First-principles data

[optB86b-vdW] β-gallium oxyhydroxide: net spin moment = 0.0 μ_B/atom
[DFT-r2SCAN] InGa3O3N2 (P63mc, hexagonal): cell volume per atom = 12 Å^3/atom
[DFT-PBE] PrOs4B4 (P42/nmc): bulk modulus = 267 GPa
[DFT-PBE] bcc iron: maximum local magnetic moment = 2.22 μ_B, Js = 2.23 T, absolute spin polarisation at the Fermi level = 50 %, energetic preference for ferromagnetism over the lowest-lying alternative ordering = 80 meV per magnetic atom; vs measured: ordered moment 2.18 μB (for Fe, net of 3d and 4s parts, neutron diffraction), saturation magnetisation 2.16 T (99.9% Fe)
[DFT-r2SCAN] EuYbBe2Si2 (P-3m1, trigonal): G = 67.2 GPa, E-modulus = 153 GPa
[DFT-PBE] cubic perovskite cesium europium chloride: cell volume per atom = 37 Å^3/atom
[r²SCAN+rVV10] CaCoSi2O6 (C2/c): maximum local magnetic moment = 2.58 μ_B, Js = 0.00 T, energetic preference for ferromagnetism over the lowest-lying alternative ordering = -3 meV per magnetic atom; vs measured: ordered moment 3.3 μB (for Co, give or take 0.15, by neutron diffraction, on a powder)
[r²SCAN+U] KFePdF6 (F-43m): maximum local magnetic moment = 4.12 μ_B, Js = 0.59 T
[DFT-r2SCAN] CsKS (P4/nmm, tetragonal): computed smallest direct band-gap energy Eg,dir = 2.86 eV
[DFT-r2SCAN] Cs2CuCoS2Cl (Cccm): computed smallest direct band-gap energy Eg,dir = 1.13 eV
[DFT-r2SCAN] La2MoO6 (P-3): cell volume per atom = 13 Å^3/atom; vs measured: La2MoO6 (I-42m): volume 14.85 Å³/atom (diffraction)
[DFT-r2SCAN] Tl4GdTe3 (I4/mcm, tetragonal): net spin moment = 0.9 μ_B/atom
[DFT-r2SCAN] NiCo2VS4 (P-42m, tetragonal): ΔEf = -0.7 eV atom⁻¹
[HSE06 with spin-orbit coupling] dicalcium plumbide (Fm-3m, cubic): minimum direct gap minus fundamental gap from HSE06 with spin-orbit coupling = 0.20 eV, HSE06 band gap reduction due to spin-orbit coupling = 0.35 eV
[G0W0@r²SCAN] Ag2TiBr6 (R3): smallest direct energy gap from single-shot GW with r²SCAN orbitals and eigenvalues = 1.94 eV, lowest direct bandgap relative to the fundamental bandgap (one-shot GW from r2SCAN) = 0.00 eV
[r²SCAN+rVV10] Nb3Co3Sb4 (I-43d, cubic): G = 56 GPa, E-modulus = 151 GPa
[DFT-HSE06] LuBiF6 (P-6, hexagonal): net spin moment = 0.0 μ_B/atom
[DFT-PBEsol] CaRh6As3Te (P-6m2): cell volume per atom = 16 Å^3/atom
[r²SCAN+rVV10] Tl3BiTe3 (R3m, rhombohedral): volumetric mass density = 8.06 g/cm^3, energy above the convex hull of competing phases = 97 meV/atom, crystal binding energy relative to isolated atoms = 2.70 eV atom⁻¹
[DFT-r2SCAN] trigonal rubidium hexafluorogermanate: volumetric mass density = 4.21 g/cm^3, energy above the convex hull of competing phases = -64 meV/atom, crystal binding energy relative to isolated atoms = 4.16 eV atom⁻¹
[r²SCAN+U] In2Cr2O7 (I-4): ΔEf = -1.9 eV atom⁻¹
[G0W0 with the Wannier-Mott model (from r²SCAN)] Tl3BSe3 (P21/m) (remark: estimated for the indirect exciton, with the direct one at 2.13 eV, and with the binding by the Wannier-Mott model): computed G0W0+BSE optical gap = 1.89 eV
[r²SCANh] zinc phosphorus trisulfide (R-3, rhombohedral): computed E_gap = 3.2 eV; vs measured: Zn2P2S6 (C2/m): band gap 3.3 eV (optical absorption)
[DFT-PBE] KAlSe2 (I4/mcm, tetragonal): cell volume per atom = 27 Å^3/atom